Q: What does DFT-PBE give for a 2D sheet of ZrS$_{2}$ (zirconium disulphide)?
A: The calculated band-gap energy is 0.97 eV.

Task: estimate the DFT (LDA) result for IrNiGeSi (Pmn2$_{1}$).
Answer: formation enthalpy -0.52 eV atom⁻¹

Q: What does DFT (r2SCAN) give for SrAl$_{2}$Si$_{2}$ (P$\bar{3}$m1) (at 1 GPa)?
A: The a-axis length is 4.170 Å, the lattice parameter c is 7.395 Å, the density is 2.949 g cm⁻³, the average nearest-neighbor distance is 2.645 Å, the minimum distance from Si to its nearest neighbors is 2.516 Å and the longest Si bond length in the first coordination shell is 2.567 Å.
In the lab, SrAl2Si2 (trigonal CaAl2Si2-type, P-3m1) at ambient pressure shows a = 4.19, c = 7.429 Å (powder XRD).

Task: estimate the PET-OMat-S+D3(BJ) (machine-learned potential) result for In$_{4}$BAs$_{2}$Sb$_{3}$ (Cm).
Answer: Hill-averaged shear modulus G$_{H}$ 25.19 GPa, Young's modulus E in the Hill approximation 65.35 GPa, isotropic Poisson ratio (VRH) 0.297, Vickers hardness (empirical model) 3.804 GPa, polycrystalline P-wave velocity 3.893 km/s and polycrystalline shear wave velocity 2.091 km/s